formula; symmetry; case; functional; remark; result; experiment
PbZn5S5Se; P3m1, No. 156; in the HgZn5S5Se lattice; GGA-PBEsol; -; hole effective mass m_h* harmonically averaged over directions 0.617 m_e; -
Pb3Cl2Br4; P-3m1; -; r2SCAN+rVV10; -; V/N 33.1 Å3/atom; -
CuNCO; R-3, No. 148; -; HSE06+D3(BJ); -; computed minimum direct energy gap 4.233 eV; -
BaCa2GaO4F; I4/mcm, No. 140; -; PBEsol+D3(BJ); -; computed electronic band gap 4.08 eV; -
Pd2Au2Al; I4/mmm, No. 139; -; r²SCAN; -; density of states within about 0.2 eV of the Fermi energy 0.279 states/eV per atom; -
ordered CdPbS0.5SeTe0.5; Amm2, No. 38; -; r²SCAN; -; computed electronic band gap 1.07 eV; -
Nb5Ni2; I4/mmm, No. 139; in the Nb5Pd2 lattice; r²SCAN; -; "density of states within about 0.2 eV of the Fermi energy 1.060 states/eV per atom; Hill-averaged shear modulus G_H 34.57 GPa; VRH-averaged elastic modulus E 95.70 GPa; elastic modulus C11 189.8 GPa; elastic modulus C12 123.0 GPa; elastic modulus C13 101.1 GPa"; -
Ti3SSe2Te3; P3m1, No. 156; -; rev-vdW-DF2; -; enthalpy of formation -0.98 eV/atom; -
Ca2LiAuIn4; Amm2, No. 38; -; HSE; -; density of states within about 0.2 eV of the Fermi energy 0.269 states/eV per atom; -
V2Sn; I4/mmm, No. 139; (001) plane strained biaxially by +4.5%; r²SCAN; -; strain along the (001) plane normal -4.194 %; -
Bi6GeTe3Se2; C2/m, No. 12; -; DFT-LDA; -; computed electronic band gap 0.00 eV; -
CoNi3Au2Sn8; Pm, No. 6; -; PET-OMat-S (machine-learned potential); -; bulk modulus B_0 85 GPa; -
In4Hf2WO12; P1; -; PET-MAD-S 1.6 (machine-learned potential); -; "Hill-averaged shear modulus G_H 74.42 GPa; VRH-averaged elastic modulus E 197.2 GPa; Poisson's ratio (Hill) 0.325; longitudinal wave speed c_L in a polycrystal 5.754 km/s; transverse acoustic velocity v_T in polycrystalline form 2.933 km/s; Debye characteristic temperature from elastic data 426.9 K"; -
LuCoAl4; Cmcm; -; DFT-LDA; doubtful: it includes the strain energy of another functional's geometry; enthalpy of formation -0.52 eV/atom; -
Nb3Ru5Ni4; Pmmm, No. 47; (100) plane strained biaxially by -2%; MS-B86bl; -; density of states within about 0.4 eV of the Fermi energy 0.752 states/eV per atom; -
ScIrCo2; P4/mmm, No. 123; in the ScIrRh2 lattice; HSEsol; -; computed electronic band gap 0.00 eV; -
γ-zirconium monohydride; P42/mmc, No. 131; (001) plane strained biaxially by -0.8%; r²SCAN; -; minimum optical phonon frequency ω_min at the Γ point (imaginary modes negative) 151.0 cm⁻¹; -
rock-salt indium phosphide; Fm-3m, No. 225; +2.4% strain applied along the [110] axis; GAM; doubtful; energy relative to the unstrained structure 3.779 meV per atom; -
cubic perovskite SrTaO3; -; (110) plane strained biaxially by +4.5%; LDA (VWN); -; density of states within about 0.2 eV of the Fermi energy 0.245 states/eV per atom; -
Cd2Sn3O8; C2/m, No. 12; -; DFT-LDA; doubtful: it includes the strain energy of another functional's geometry; enthalpy of formation -1.71 eV/atom; -
In6AlP7; R3m, No. 160; -; PET-OMAD-S (machine-learned potential); -; bulk modulus B_0 66 GPa; -
Sr2MgO2I2; C2/m, No. 12; -; GGA-PBEsol; -; avg. NN distance at the Mg site (2 neighbors) 1.910 Å; -
ordered In0.5Al0.5P0.5Sb0.5; Pmmm, No. 47; in the InGaPSb lattice; GGA-PBEsol; -; density of states within about 0.2 eV of the Fermi energy 0.501 states/eV per atom; -
Ag3CoCu6Al2; Cm, No. 8; -; HSE; -; V/N 13.9 Å3/atom; -
Ge2HfSiO8; Pmmm, No. 47; -; r²SCAN; -; "hole effective mass m_h* harmonically averaged over directions 1.742 m_e; Hill-averaged shear modulus G_H 140.3 GPa; VRH-averaged elastic modulus E 356.0 GPa; Poisson's ratio (Hill) 0.268; longitudinal wave speed c_L in a polycrystal 8.082 km/s; transverse acoustic velocity v_T in polycrystalline form 4.548 km/s"; -
BN; F-43m; +2% biaxial strain in the (111) plane; GGA-PBEsol; -; V/N 6.1 Å3/atom; unstrained BN (F-43m): volume 5.91 Å³/atom (diffraction)
molybdenum hexafluoride (MoF6); Pnma, No. 62; +1.5% axial strain along [001] at fixed cross-section; rev-vdW-DF2; -; computed minimum direct energy gap 4.014 eV; -
BeHgSn2As4; I-4, No. 82; -; HSE; -; computed electronic band gap 0.45 eV; -
C14H12N2O4; P-1, No. 2; at 3 gigapascals; DFT-LDA; -; V/N 7.5 Å3/atom; C14H12N2O4 (P-1) at ambient pressure: volume 9.58 Å³/atom (150 K, diffraction)
Cr3Al4Ga4; Cm, No. 8; -; optB88-vdW; doubtful: it includes the strain energy of another functional's geometry; enthalpy of formation -0.04 eV/atom; -
Pt3Se; Cmcm, No. 63; -; r²SCAN; -; V/N 17.1 Å3/atom; -
CuInCl4; C2/m, No. 12; -; rev-vdW-DF2; -; computed electronic band gap 0.46 eV; -